First-principles data

| Formula | Space group | Case | Theory | Volume per atom [Å³ per atom] | experiment |
|---|---|---|---|---|---|
| orthorhombic LaCuS2 | Pmma, #51 | - | vdW-DF2 | 26.8 | LaCuS2 (P21/c): volume 20.70 Å³/atom (diffraction) |
| tetragonal Rh5Cd | P4/mmm, #123 | +2.4% uniaxial strain along [110] | PBEsol | 14.4 | - |
| monoclinic InAl2NAs2 | Cm, #8 | at 4 GPa | r²SCAN | 18.6 | - |
| tetragonal Cd2SnGeP4 | I-4, #82 | - | MACE-MPA-0+D3(BJ) (machine-learned potential) | 23.9 | - |